Hg2SSe3Zn2 (space group #160) / GGA-PBEsol / ΔEf -0.4 eV/atom
CdLaY2 (space group #123), fixed LaY2In cell / r²SCAN / basal-plane resistivity scaling figure of merit (ρ0λ) 13.30 10⁻¹⁶ Ω m² / product of resistivity and electron mean free path along the c direction 19.94 10⁻¹⁶ Ω m²
AgMg3Zn2 (space group #38) / r²SCAN / density of states within about 0.2 eV of the Fermi energy 0.231 states/eV per atom
CuS3Sn (space group #148) / rVV10 / density of states within about 0.2 eV of the Fermi energy 0.760 states/eV per atom / Hill shear modulus 13.80 GPa / VRH-averaged elastic modulus E 37.13 GPa / elastic stiffness coefficient c11 102.1 GPa / elastic stiffness coefficient c12 49.77 GPa / elastic stiffness coefficient c13 21.40 GPa
NbSi4VW2 (space group #25) / PET-OMat-S (machine-learned potential) (remark: doubtful: it relaxed to a cell whose proportions differ from the given one's by over 8%) / average volume per atom 15 Å3/atom
AuLiLu2O2Te2 (space group #115) / r²SCAN / average volume per atom 19 Å3/atom
AgAuBaF6 (space group #5), +2.25% shear, axes [001] and [010] / vdW-DF-C09 (remark: doubtful: the gap is so narrow that the bands may be crossed or inverted) / calculated lowest direct band-gap energy E_dir 0.282 eV
LiNaTe (space group #129) / GGA-PBEsol / average volume per atom 25 Å3/atom [measured: LiNaTe (Pnma): volume = 25.07 Å³/atom (diffraction)]
K2Li2SnTe4 (space group #42), (001) biaxial strain, ε = +1.2% / r²SCAN / energy relative to the unstrained structure 1.209 meV atom⁻¹ / average of the two in-plane principal stresses (tension taken as positive) 0.491 GPa
AuHf6Sn (space group #200) / N12 / calculated bandgap energy 0.0 eV
Hg2S5Zn3 (space group #160), under uniaxial strain of +1% in the [11-20] direction / r²SCAN (remark: without LO-TO splitting) / maximum zone-center phonon frequency (no LO-TO splitting) 336 1/cm
RbK2TlBr4 (space group P2/m), +1.2% biaxial strain in the (001) plane / r²SCAN / longest Rb bond length in the first coordination shell 3.422 Å / perpendicular strain ε⊥ along the (001) normal -1.462 %
B2CdO4 (space group #66), under uniaxial strain of +0.8% in the [100] direction / r2SCAN+D3(BJ)-ATM / average volume per atom 9 Å3/atom
LuRbTe2 (space group #194) / DD-PBE0 / calculated bandgap energy 2.2 eV
Ba3Hf3PSb5 (space group #8) / HSE / average volume per atom 31 Å3/atom
Ge3Si2 (space group #166), under biaxial strain of +4.5% in the (0001) plane, other dimensions fixed / Tersoff (force field) / energy relative to the unstrained structure 52.48 meV atom⁻¹ / average of the two in-plane principal stresses (tension taken as positive) 7.858 GPa
RbCu3O2 (space group P-3m1) / HSE / cell length a 5.245 Å / density ρ 4.024 g/cm^3 / mean NN distance 2.104 Å
AgCuPtSb (space group #216) / GGA-PBEsol / minimum optical phonon frequency ω_min at the Γ point (imaginary modes negative) 88.81 1/cm
15R-ZnS (space group R3m), -4.5% uniaxial strain along [1-100] / LDA / energy relative to the unstrained structure 11.39 meV atom⁻¹ / applied uniaxial stress (σ > 0 for tension) -4.121 GPa
AgAlSSe (space group #9) / GGA-PBEsol / ΔEf -0.7 eV/atom
YMoC2 (space group P63/mmc) / GGA-PBEsol / bulk modulus K 233 GPa
NbPdS4Se2Ta (space group #8) / HISS (remark: doubtful: it includes the strain energy of another functional's geometry) / alloy formation enthalpy from the C2/m parent compounds PdTa2S4Se2 and PdNb2S4Se2 0.253 meV atom⁻¹
La4S4SeTe (space group #12) / r2SCAN+D4+SOC / ΔEf -2.4 eV/atom
Ge2SiSn5 (space group #8) / HSE / ΔEf 0.1 eV/atom